SrH2PbO2Cl2 [Cm] was studied in GGA-PBEsol, where its mean atomic volume equals 17.3 Å³ per atom.
Within GGA-PBEsol, MoN [P63/mmc] (-0.5% axial strain in the [0001] direction) is found to have a mean atomic volume of 9.8 Å³ per atom. In the lab, unstrained MoN (P63mc) shows a volume of 10.01 Å³/atom (diffraction).
AgZn2InS4 [I-42m] was studied in HISS, where its mean atomic volume equals 21.8 Å³ per atom.
Within GGA-PBEsol, Sr2AlNbO6 [Fm-3m] is found to have a mean atomic volume of 11.7 Å³ per atom.
cubic Na3Sb [Fm-3m] (+1.5% isotropic strain within the (001) plane) was studied in r²SCAN, where its mean atomic volume equals 26.0 Å³ per atom. When unstrained Na3Sb (P63/mmc) is measured, the volume is 29.48 Å³/atom (diffraction).
Ti6TaSiC4 [P-6m2] was studied in LDA, where its mean atomic volume equals 11.9 Å³ per atom.
RaS2 [C2/c] was studied in r²SCAN, where its mean atomic volume equals 32.2 Å³ per atom.
NaSbSe2 [R3m] was studied in WC, where its mean atomic volume equals 25.8 Å³ per atom.
CsCdP [P4/nmm] was studied in GGA-PBEsol, where its mean atomic volume equals 28.7 Å³ per atom.
Within HSE, Sc3ZrCu2 [P4/mmm] (-1.2% isotropic strain within the (001) plane) is found to have a mean atomic volume of 19.3 Å³ per atom.
MgZr2Ti [P4/mmm] was studied in WC, where its mean atomic volume equals 20.9 Å³ per atom.
Sc4AsSbPBi [P2/m] was studied in PET-MAD-S 1.6 (machine-learned potential), where its mean atomic volume equals 23.0 Å³ per atom.